Simulation summary

We ran PET-OMat-S (machine-learned potential) on RuNbTiHfN$_4$ (No. 10) and found that its lowest optical-branch frequency at the BZ center (negative for an imaginary mode) is -155.5 cm-1.
When GeSi$_3$ (No. 26) is calculated with PET-MAD-S 1.6 (machine-learned potential), the lowest optical-branch frequency at the BZ center (negative for an imaginary mode) is 81.82 cm-1.
We ran MACE-MPA-0 (machine-learned potential) on CdFeO2 (Pmmm) (remark: doubtful) and found that its atomic volume is 12 Å³/atom.
When WTi$_2$C$_2$Si (No. 186) is calculated with PW91, the density of electronic states g(E) within roughly 0.4 eV on either side of the Fermi level is 0.344 states/eV per atom.
When the aluminum yttrium oxide AlYO$_3$ (No. 156) (under biaxial strain of +2% in the (0001) plane, other dimensions fixed) is calculated with DFT-PBEsol, the lowest optical-branch frequency at the BZ center (negative for an imaginary mode) is 135.7 cm-1 and the direction-averaged optical dielectric constant is 4.129. Experiment gives unstrained AlYO3 (orthorhombic distorted perovskite (Pbnm), Pnma) an electronic permittivity of 3.677 (single crystal, along a, 300 K, spectroscopic ellipsometry).
When the magnesium zinc oxide MgZn$_2$O$_3$ (No. 8) (under biaxial strain of -1.2% in the (100) plane) is calculated with rigid-ion Morse (force field), the strain-induced change in total energy is 1.901 meV per atom and the average in-plane stress (tensile positive) is -2.143 GPa.
When Ba$_4$Te$_3$Se (No. 221) is calculated with hybrid DFT (HSE06), the calculated bandgap is 2.1 eV.
When the lithium manganese vanadium oxide Li$_2$MnV$_3$O$_8$ (No. 160) (at 8 GPa) is calculated with PW91, the net magnetic moment μ is 0.6 μ_B/atom.
When Ge$_2$CO$_6$ (No. 21) (constrained to the Si$_2$CO$_6$ lattice) is calculated with DFT-PBE, the mean nearest-neighbour (NN) spacing is 1.507 Å and the mean distance between the germanium site and the 4 closest atoms is 1.697 Å.
We ran DFT-PBE on GeSn$_5$N$_8$ (No. 6) ([001], [010] shear strain component = +4.5%) and found that its mean nearest-neighbour (NN) spacing is 1.996 Å, its minimum first-shell distance around Ge is 1.862 Å and its first-shell Ge bond distance (max.) is 1.976 Å.
We ran PET-MAD-S 1.6 (machine-learned potential) on Ga3AlP2Sb2 (Amm2) and found that its lowest optical-branch frequency at the BZ center (negative for an imaginary mode) is 52.72 cm-1.
When AlB2-type ErSi$_2$ (+2% [0001] uniaxial strain, lateral dimensions fixed) is calculated with DFT-PBEsol (remark: doubtful: the cells may be in different spin or electronic states, so their differences needn't come from the stated change), the net magnetic moment μ is 0.7 μ_B/atom.
When the lithium silver selenide LiAgSe (No. 129) (under biaxial strain of -2% in the (001) plane) is calculated with revTPSS, the strain-induced change in total energy is 5.397 meV per atom and the average in-plane stress (tensile positive) is -1.835 GPa.
We ran rev-vdW-DF2 on FeNiB2 (Pmn21) (+2% biaxial strain in the (001) plane) (remark: doubtful) and found that its density of electronic states g(E) within roughly 0.2 eV on either side of the Fermi level is 0.280 states/eV per atom.
When a freestanding sheet of CrPS$_4$ is calculated with DFT (LDA), the calculated bandgap is 0.6 eV.
When the indium gallium aluminum oxide InGa$_2$AlO$_6$ (No. 146) is calculated with PBE+D3, the CBM effective mass is 0.25 m0.